{"compound": "SrSc2TiO6", "space_group": "Pmc21", "method": "PBEsol", "theoretical minimum vertical band gap [eV]": 2.413}
{"compound": "CuBS2", "space_group": "I-42d", "method": "PBE", "theoretical minimum vertical band gap [eV]": 1.743, "measured": "optical gap 3.61 eV (at an unstated temperature, by diffuse reflectance, on a powder)"}
{"compound": "cubic BTO", "system": "+5.4% shear strain between [110] and [001]", "method": "HSE03", "theoretical minimum vertical band gap [eV]": 2.779, "measured": "unstrained BaTiO3 (Pm-3m): band gap 3.41 eV (thermal gap from high-temperature equilibrium conductivity (above 600 C), conductivity minimum vs PO2)"}
{"compound": "WSSe", "system": "sheet", "method": "PBE", "theoretical minimum vertical band gap [eV]": 1.910}
{"compound": "ilmenite sodium bismuthate(V)", "system": "at 4.5 GPa", "method": "PBEsol", "theoretical minimum vertical band gap [eV]": 1.360}
{"compound": "stannic oxide", "space_group": "C2221", "method": "PBE+D3(BJ)", "theoretical minimum vertical band gap [eV]": 2.077, "measured": "SnO2 (rutile, P42/mnm): band gap 3.5 eV"}
{"compound": "ZnSiO3", "space_group": "Ibam", "system": "+1.5% uniaxial strain along [100], other dimensions held", "method": "HSE06@PBE", "theoretical minimum vertical band gap [eV]": 5.569}
{"compound": "InGaAlAs3", "space_group": "P3m1", "system": "+1.5% uniaxial strain along [11-20]", "method": "r²SCAN", "theoretical minimum vertical band gap [eV]": 0.337}
{"compound": "W2Mo2S7Se", "space_group": "Pm", "method": "GFN1-xTB (tight binding)", "remark": "doubtful: it relaxed to a cell whose proportions differ from the given one's by over 8%", "theoretical minimum vertical band gap [eV]": 1.479}
{"compound": "SnO", "system": "sheet", "method": "PBEsol", "theoretical minimum vertical band gap [eV]": 2.984}
{"compound": "AsNbO4", "space_group": "P-1", "method": "HSE06@PBE", "theoretical minimum vertical band gap [eV]": 3.825}
{"compound": "Ge2Sb2Se2Te3", "space_group": "Cm", "system": "+4.5% biaxial strain in the (001) plane, other dimensions held", "method": "PBEsol", "remark": "doubtful: the gap is so narrow that the bands may be crossed or inverted", "theoretical minimum vertical band gap [eV]": 0.274}
{"compound": "HfTiO4", "space_group": "P-4m2", "method": "TPSS", "theoretical minimum vertical band gap [eV]": 2.482}
{"compound": "Mg4YNbO8", "space_group": "I-4", "method": "LDA", "theoretical minimum vertical band gap [eV]": 3.018}
{"compound": "LaC3O6H3", "space_group": "R3m", "method": "HSE06", "theoretical minimum vertical band gap [eV]": 6.018}
{"compound": "Mg2ZrO4", "space_group": "Imma", "method": "PBEsol", "theoretical minimum vertical band gap [eV]": 3.875}
{"compound": "YAgTi2O6", "space_group": "I-42m", "system": "on the lattice of ScAgTi2O6", "method": "PBEsol", "theoretical minimum vertical band gap [eV]": 1.420}
{"compound": "AlB2N3", "space_group": "Cm", "system": "+3.6% shear strain between [010] and [100]", "method": "GW (G0W0@PBE)", "theoretical minimum vertical band gap [eV]": 4.512}
{"compound": "HfSSe", "space_group": "P3m1", "method": "PBE+D3(BJ)", "theoretical minimum vertical band gap [eV]": 0.986}
{"compound": "SnGeTi2O8", "space_group": "Pmmm", "system": "+1.6% uniaxial strain along [001], other dimensions held", "method": "HSE06", "theoretical minimum vertical band gap [eV]": 3.011}
{"compound": "ScInN2", "space_group": "C2/m", "method": "TPSS", "theoretical minimum vertical band gap [eV]": 1.267}
{"compound": "wurtzite lithium chloride", "system": "-2.4% biaxial strain in the (0001) plane, other dimensions held", "method": "PW91", "theoretical minimum vertical band gap [eV]": 6.290, "measured": "unstrained LiCl (NaCl structure, Fm-3m): band gap 9.4 eV"}
{"compound": "Al8Se5S3", "space_group": "Pm", "system": "+0.8% biaxial strain in the (001) plane", "method": "PBE+D3", "theoretical minimum vertical band gap [eV]": 1.130}
{"compound": "barium antimonate", "space_group": "P-31m", "system": "-3.6% biaxial strain in the (11-20) plane, other dimensions held", "method": "HSE06@PBE", "theoretical minimum vertical band gap [eV]": 5.158}